Computed values

tetragonal AuZnAl4 (I4_1/amd, no. 141) by BEEF-vdW → computed band gap 0.00 eV
CuGaCl4 (I-4), -1% biaxial strain in the (001) plane by r2SCAN (remark: without LO-TO splitting) → highest zone-center phonon 357 cm⁻¹
tetragonal Ti4IrAg (P4/mmm, no. 123) by PBEsol → bulk modulus 152 GPa
cubic ScPtSb (F-43m, no. 216), on the lattice of YPtSb by r2SCAN (remark: doubtful: the gap is so narrow that the bands may be inverted) → hole mass (harmonic mean over directions) 0.086 m_e
trigonal Pd2Cd3 (P-3m1, no. 164) by r2SCAN → density of states within about 0.2 eV of the Fermi level 0.352 states/eV per atom
tetragonal K2PtCl4 (potassium tetrachloroplatinate) (P4/mmm, no. 123) by MS2 (remark: doubtful: it includes the strain energy of another functional's geometry) → formation energy -1.41 eV per atom; vs experimental value: formation enthalpy = -1059 kJ/mol (tetragonal)
orthorhombic Nb3CuAu2Zn6 (Cmmm, no. 65), -1.2% uniaxial strain along [010] by r2SCAN (remark: without LO-TO splitting) → highest zone-center phonon 237 cm⁻¹
chalcopyrite zinc tin arsenide, +1% biaxial strain in the (001) plane by PET-MAD-S 1.6 (machine-learned potential) → volume 25.6 Å³ per atom; vs experimental value: unstrained ZnSnAs2 (I-42d): volume = 25.04 Å³/atom (diffraction)